Calculated properties

Within PBEsol, Fe6GaGe [P4/mmm] is found to have an average volume per atom of 11.6 A^3/atom. Tl2CdGeO4 [I-4] was studied in HSE06 (remark: doubtful: it relaxed to a cell whose proportions differ from the given one's by over 8%), where its average volume per atom equals 18.0 A^3/atom. TaNb2MoC4 [P-1] (C2/m ordering) was studied in PET-MAD-S 1.6 (machine-learned potential), where its average volume per atom equals 11.1 A^3/atom. Within PET-OMAD-S (machine-learned potential), Zn2SnPbAs2Sb2 [C2] is found to have an average volume per atom of 28.5 A^3/atom. Within HSE06, tribarium tungstate [Fm-3m] (P = 5 GPa) is found to have an average volume per atom of 16.5 A^3/atom. Fe3Al3Si [R-3m] was studied in PBEsol, where its average volume per atom equals 12.4 A^3/atom. Within r²SCAN, RbCr5S8 [C2/m] (under biaxial strain of +0.5% in the (001) plane) is found to have an average volume per atom of 19.2 A^3/atom. In the lab, unstrained RbCr5S8 (C2/m) shows a volume of 18.40 Å³/atom (diffraction). Hf2TaSe3Te3 [P3m1] was studied in rev-vdW-DF2, where its average volume per atom equals 26.1 A^3/atom. NiCo2Al3 [I4/mmm] was studied in LDA (remark: doubtful), where its average volume per atom equals 11.1 A^3/atom. Within PBEsol, Hf2Ti2IrCu [P4/mmm] (under biaxial strain of -3.6% in the (001) plane) is found to have an average volume per atom of 16.1 A^3/atom. Within PBEsol, CaFeSi2 [Cmcm] is found to have an average volume per atom of 16.6 A^3/atom. Ca2LaYMg4Si4 [C2/m] was studied in HSE06, where its average volume per atom equals 22.5 A^3/atom. Within SevenNet-0 (machine-learned potential), FeNiPt6 [I4/mmm] is found to have an average volume per atom of 14.5 A^3/atom. Cu2CdSnTe4 [I-42m] (uniaxially strained by +2% along [110]) was studied in r²SCAN, where its average volume per atom equals 30.5 A^3/atom. Heusler MnCo2Si (under biaxial strain of -2% in the (111) plane) was studied in PET-OMat-S (machine-learned potential), where its average volume per atom equals 10.8 A^3/atom. Experiment gives unstrained MnCo2Si (Fm-3m) a volume of 11.09 Å³/atom (diffraction). Within PBEsol, PdNi2B [Cmcm] (under biaxial strain of +1% in the (001) plane) is found to have an average volume per atom of 10.2 A^3/atom. Within PBEsol, Si5C2Ge3 [R3m] is found to have an average volume per atom of 16.4 A^3/atom. cadmium silicon phosphide [I-42d] (under biaxial strain of +1.5% in the (001) plane) was studied in MACE-MPA-0 (machine-learned potential), where its average volume per atom equals 22.1 A^3/atom. Within PBEsol, CrGaBr2F [P4/mmm] (spins alternating (110) planes) is found to have an average volume per atom of 21.5 A^3/atom. Within r²SCAN, TiNb5NiPt [Pmm2] (under biaxial strain of -1.5% in the (100) plane) is found to have an average volume per atom of 16.2 A^3/atom. Within rev-vdW-DF2, SrGaSiH [P3m1] (under biaxial strain of -1.2% in the (10-10) plane) is found to have an average volume per atom of 18.2 A^3/atom. When unstrained SrGaSiH (P3m1) is measured, the volume is 19.00 Å³/atom (diffraction). YbLa2O4I [P4/mmm] (under biaxial strain of +1% in the (001) plane) was studied in r²SCAN, where its average volume per atom equals 19.7 A^3/atom. Ba2LuO3F [P4/nmm] was studied in SevenNet-l3i5 (machine-learned potential), where its average volume per atom equals 18.5 A^3/atom. Ta6FeSb2 [P-62m] was studied in HSE06, where its average volume per atom equals 17.8 A^3/atom. Nb2CSe2 [R-3m] (under biaxial strain of +1% in the (0001) plane) was studied in r2SCAN+D3(BJ), where its average volume per atom equals 17.5 A^3/atom. Rh [Fm-3m] (+1.2% uniaxial strain along [111]) was studied in GFN1-xTB (tight binding), where its average volume per atom equals 14.3 A^3/atom. When unstrained Rh (Fm-3m) is measured, the volume is 13.75 Å³/atom (diffraction). Within SevenNet-0 (machine-learned potential), scheelite-type lead tungstate is found to have an average volume per atom of 15.8 A^3/atom. Experimentally, PbWO4 (I41/a) has a volume of 14.87 Å³/atom (1 K, diffraction). Pb5Mg2Se2Te5 [R3m] was studied in r²SCAN, where its average volume per atom equals 30.8 A^3/atom. Mg2SnSe4 [I-42m] was studied in PBEsol, where its average volume per atom equals 28.2 A^3/atom. Pb3CdSe4 [I4/mmm] (at 6 GPa) was studied in PET-OMAD-S (machine-learned potential), where its average volume per atom equals 24.6 A^3/atom. Within r²SCAN, BaSr5O6 [C2/m] is found to have an average volume per atom of 17.9 A^3/atom. Within HSE06, cinnabar-type mercury telluride (uniaxially strained by -2.4% along [0001]) is found to have an average volume per atom of 33.1 A^3/atom. Measurements on unstrained HgTe (F-43m) find a volume of 33.85 Å³/atom (diffraction).